Simulation summary

When ordered Sr$_{0.5}$Ca$_{0.5}$As$_2$O$_4$ (space group Cm, monoclinic) is calculated with HSE06+D3(BJ), the calculated smallest direct gap is 4.874 eV and the median energy of the optical transitions is 9.187 eV.

In the lab, unstrained YVO4 (zircon, I41/amd) shows a band gap of 3.8 eV (single crystal, optical absorption and reflectance). We ran RS-DDH on scheelite-type YVO4 (space group I41/a) (+2.4% biaxial strain in the (100) plane) and found that its calculated smallest direct gap is 4.800 eV.

When Cd2Zn2Se3Te (space group C2) (+0.5% biaxial strain in the (001) plane) is calculated with evGW0@r²SCAN, the calculated smallest direct gap is 1.780 eV.

We ran BEEF-vdW on C$_{18}$H$_{12}$P$_4$ (space group P-1, triclinic) and found that its calculated smallest direct gap is 0.850 eV.

When NbTaSrBa$_3$O$_9$ (space group P3m1, trigonal) is calculated with evGW@r²SCAN, the calculated smallest direct gap is 5.615 eV.

We ran HSE12s on rutile lead dioxide (-0.5% (110) biaxial strain) and found that its calculated smallest direct gap is 0.528 eV.

We ran HSEsol on PdTa$_2$S$_6$ (space group C2/m, monoclinic) (+2% (100) biaxial strain) and found that its calculated smallest direct gap is 0.931 eV.

When ordered In$_{0.25}$Al$_{0.75}$As$_{0.5}$P$_{0.5}$ (space group P3m1, trigonal) (under uniaxial strain of -1% in the [11-20] direction) is calculated with DFT-PBEsol, the calculated smallest direct gap is 1.565 eV.

We ran DD-RSH-CAM on C$_6$H$_4$S$_4$ (space group P2$_1$/c, monoclinic) (pressurized to 4.5 GPa) and found that its calculated smallest direct gap is 2.265 eV.

When C$_5$H$_{12}$Cl$_2$N$_2$Pd (space group P2$_1$2$_1$2$_1$, orthorhombic) (pressurized to 4.5 GPa) is calculated with r²SCAN+rVV10, the calculated smallest direct gap is 2.415 eV.

In experiments on SrHfO3 (Pnma), the band gap is 6.1 eV (film, spectroscopic ellipsometry). When strontium hafnate (space group Cmcm, orthorhombic) (under uniaxial strain of -1% in the [100] direction) is calculated with DFT-HSE06, the calculated smallest direct gap is 4.924 eV, the energy relative to the unstrained cell is 0.632 meV/atom and the uniaxial stress, positive in tension is -0.832 GPa.

We ran HSEsol on Mg$_6$BeTe$_7$ (space group R3, rhombohedral) and found that its calculated smallest direct gap is 3.255 eV.

We ran optB88-vdW on SbPbF7 (space group P-1) and found that its calculated smallest direct gap is 3.952 eV.

We ran DFT-HSE06 on VLuN$_2$ (space group P6$_3$/mmc, hexagonal) (in the unit cell of LuNbN$_2$) and found that its calculated smallest direct gap is 0.748 eV.

When Mg6SSeTe4 (space group P3m1) (under +1.12% shear between [0001] and [11-20]) is calculated with DFT-PBEsol, the calculated smallest direct gap is 1.727 eV.

When RbKTiCl6 (space group I-4) is calculated with DFT (LDA), the calculated smallest direct gap is 2.003 eV.